With GGA-PBEsol, we obtain for Hf$_2$TiRu (#123) (+0.75% biaxial strain parallel to (001)) a volume per atom of 17.9 A^3/atom.
With LDA, we obtain for C$_2$Cl$_4$N$_3$P (#63) (+0.75% biaxial strain parallel to (010)) a volume per atom of 17.9 A^3/atom.
Calculations on V$_3$Re$_4$ (#148) with PET-OMAD-S (machine-learned potential) yield a volume per atom of 13.7 A^3/atom.
Calculations on Tl2SeCl4Br2 (I4/mmm) (+1.5% biaxial strain in the (001) plane) with PET-OMat-S (machine-learned potential) yield a volume per atom of 31.0 A^3/atom.
With GGA-PBEsol, we obtain for Zr$_3$TiCo$_4$Ge$_4$ (#6) (+1.6% uniaxial strain parallel to [100]) a volume per atom of 14.8 A^3/atom.
Calculations on ScMn$_2$Ga$_4$ (#139) with r²SCAN yield a volume per atom of 15.6 A^3/atom.
Calculations on Zr$_4$CrN$_5$ (#166) with GGA-PBEsol yield a volume per atom of 11.1 A^3/atom.
With GGA-PBEsol, we obtain for Ca$_2$Al$_3$GaB$_4$O$_{14}$ (#146) a volume per atom of 13.2 A^3/atom.
With rVV10, we obtain for CH3Br (P21/c) a volume per atom of 13.3 A^3/atom.
With HSE06+D3(BJ), we obtain for C18H12ClN3O3 (P-1) (at 8 GPa) a volume per atom of 7.7 A^3/atom. Experimentally, C18H12ClN3O3 (P-1) at ambient pressure has a volume of 10.51 Å³/atom (293 K, diffraction).
Calculations on Ba3ZnP2O (P4/mmm) (at 1.5 GPa) with MACE-MPA-0 (machine-learned potential) yield a volume per atom of 29.8 A^3/atom.
Calculations on MnAu$_8$Cu$_2$ (#12) (+1.5% biaxial strain parallel to (100)) with GGA-PBEsol yield a volume per atom of 15.9 A^3/atom.
With GGA-PBEsol, we obtain for Rb$_2$CdGeSe$_4$ (#82) a volume per atom of 31.5 A^3/atom.
Calculations on TaRhCoPt (#47) (+0.5% uniaxial strain parallel to [001]) with SevenNet-0 (machine-learned potential) yield a volume per atom of 14.4 A^3/atom.
With PET-OMat-S+D3(BJ) (machine-learned potential), we obtain for C6H14O5 (C2) (at 1.5 GPa) a volume per atom of 7.0 A^3/atom. When C6H14O5 (C2) at ambient pressure is measured, the volume is 7.92 Å³/atom (296 K, diffraction).
Calculations on Nb$_2$CoNi$_2$Si$_4$ (#156) with PET-OMat-S (machine-learned potential) yield a volume per atom of 14.7 A^3/atom.
With HSE06, we obtain for Hf$_2$NbMo$_3$ (#166) (+1% biaxial strain parallel to (0001)) a volume per atom of 18.4 A^3/atom.
With PET-OMAD-S (machine-learned potential), we obtain for BeCu$_2$SiS$_4$ (#39) a volume per atom of 16.3 A^3/atom.
With r²SCAN, we obtain for CdIn$_4$Sb$_4$Se (#160) a volume per atom of 34.1 A^3/atom.
Calculations on Hf$_3$IrCu$_2$Al$_3$ (#189) (at p = 12 GPa) with LDA yield a volume per atom of 14.8 A^3/atom.
Calculations on L21 Ni$_2$CuSn (+1% uniaxial strain parallel to [110]) with PET-OMat-S (machine-learned potential) yield a volume per atom of 13.3 A^3/atom. As measured, unstrained Ni2CuSn (Fm-3m) has a volume of 13.05 Å³/atom (diffraction).
With r²SCAN, we obtain for Ti$_4$C$_3$O (#65) a volume per atom of 10.0 A^3/atom.
Calculations on BaIr$_2$Ga$_5$ (#71) with GGA-PBEsol yield a volume per atom of 19.4 A^3/atom.
Calculations on Cs2CaPbBr6 (Fm-3m) with GGA-PBEsol yield a volume per atom of 38.4 A^3/atom.